First-principles data

At the r2SCAN meta-GGA level, AcBa8O27Ta6Zn3 (space group P-31m, #162) shows a shear modulus of elasticity of 70 GPa and a modulus of elasticity of 183 GPa.
According to r2SCAN meta-GGA, CsPd4S2 (space group Cmmm, #65) has a shear modulus of elasticity of 22 GPa and a modulus of elasticity of 58 GPa.
According to r2SCAN meta-GGA, BaCaP12Th10 (space group P6_3/mmc, #194) has a shear modulus of elasticity of 51 GPa and a modulus of elasticity of 130 GPa.
At the r2SCAN meta-GGA level, Mg23Nd6 (space group Fm-3m, #225) shows a shear modulus of elasticity of 22 GPa and a modulus of elasticity of 55 GPa.
According to r2SCAN meta-GGA, AsHfKSe (space group R3m, #160) has a shear modulus of elasticity of 33 GPa and a modulus of elasticity of 80 GPa.
At the r²SCAN+rVV10 level, CdMgSe2 (space group I-42d, #122) shows a shear modulus of elasticity of 16 GPa and a modulus of elasticity of 43 GPa.
At the r2SCAN meta-GGA level, Au4BeCu (space group P4/mmm, #123) shows a shear modulus of elasticity of 27 GPa and a modulus of elasticity of 76 GPa.
According to r2SCAN meta-GGA, CoFe2NbSiTi (space group Cmc2_1, #36) has a shear modulus of elasticity of 104 GPa and a modulus of elasticity of 261 GPa.
At the r2SCAN meta-GGA level, Co2PaZn (space group P6_3/mmc, #194) shows a shear modulus of elasticity of 54 GPa and a modulus of elasticity of 136 GPa.
According to DFT (PBEsol), N4Zr3 (space group R-3m, #166) has a shear modulus of elasticity of 81 GPa and a modulus of elasticity of 217 GPa. Experiment gives N4Zr3 (Pnma) a Young's modulus of 171.5 GPa (film, mean of five paired hardness and modulus readings).
According to r2SCAN meta-GGA, CsHf4NO7 (space group Cm, #8) has a shear modulus of elasticity of 54 GPa and a modulus of elasticity of 144 GPa.
At the r2SCAN meta-GGA level, Sc2Ti3O9 (space group C2/c) shows a shear modulus of elasticity of 81 GPa and a modulus of elasticity of 213 GPa.
At the r2SCAN meta-GGA level, Co3NiSn6Te6 (space group R-3, #148) shows a shear modulus of elasticity of 43 GPa and a modulus of elasticity of 108 GPa.
At the r2SCAN meta-GGA level, Au12Cu2K3 (space group Cmmm, #65) shows a shear modulus of elasticity of 24 GPa and a modulus of elasticity of 65 GPa.
At the r2SCAN meta-GGA level, GePt2Si (space group Pmn2_1, #31) shows a shear modulus of elasticity of 66 GPa and a modulus of elasticity of 176 GPa.
At the r2SCAN meta-GGA level, CuHgPd6RhRuSc10 (space group P4mm, #99) shows a shear modulus of elasticity of 39 GPa and a modulus of elasticity of 105 GPa.
According to r2SCAN meta-GGA, Ba2HfO6Pb (space group Fm-3m, #225) has a shear modulus of elasticity of 86 GPa and a modulus of elasticity of 215 GPa.
According to r2SCAN meta-GGA, BaHf6N8 (space group P-31m, #162) has a shear modulus of elasticity of 57 GPa and a modulus of elasticity of 147 GPa.
According to r2SCAN meta-GGA, Cu2GeHgS3Te (space group Cm, #8) has a shear modulus of elasticity of 26 GPa and a modulus of elasticity of 69 GPa.
According to r2SCAN meta-GGA, O5RaSrW (space group Pnma, #62) has a shear modulus of elasticity of 45 GPa and a modulus of elasticity of 117 GPa.
According to r2SCAN meta-GGA, Ga12O17S (space group Cm, #8) has a shear modulus of elasticity of 75 GPa and a modulus of elasticity of 197 GPa.
According to r2SCAN meta-GGA, Cu18EuGa7HfIn9O36 (space group P3m1, #156) has a shear modulus of elasticity of 41 GPa and a modulus of elasticity of 111 GPa.
According to r²SCAN+rVV10, La12GaSi5 (space group Immm) has a shear modulus of elasticity of 21 GPa and a modulus of elasticity of 55 GPa.
At the r2SCAN meta-GGA level, N11Nd3Si6 (space group P4bm, #100) shows a shear modulus of elasticity of 108 GPa and a modulus of elasticity of 265 GPa.
At the r²SCAN+rVV10 level, BeP2 (space group C2/c, #15) shows a shear modulus of elasticity of 78 GPa and a modulus of elasticity of 184 GPa.
At the r2SCAN meta-GGA level, MoN8Ti7 (space group Cmmm, #65) shows a shear modulus of elasticity of 189 GPa and a modulus of elasticity of 469 GPa.
At the r²SCAN+rVV10 level, Na2MgSnSe4 (space group I-42m) shows a shear modulus of elasticity of 11 GPa and a modulus of elasticity of 29 GPa.
According to r²SCAN+rVV10, HgI32K24Mg3 (space group Pm-3m, #221) has a shear modulus of elasticity of 7 GPa and a modulus of elasticity of 17 GPa.
At the r²SCAN+rVV10 level, Zn5In4Ga4S17 (space group I-4) shows a shear modulus of elasticity of 26 GPa and a modulus of elasticity of 66 GPa.
At the r2SCAN meta-GGA level, BaH12Ir2Nd2Te (space group C2/m, #12) shows a shear modulus of elasticity of 34 GPa and a modulus of elasticity of 83 GPa.
At the r²SCAN+rVV10 level, CuIn3Ni (space group P3m1, #156) shows a shear modulus of elasticity of 49 GPa and a modulus of elasticity of 127 GPa.
At the r²SCAN+rVV10 level, L12 MgPt3 shows a shear modulus of elasticity of 91 GPa and a modulus of elasticity of 240 GPa.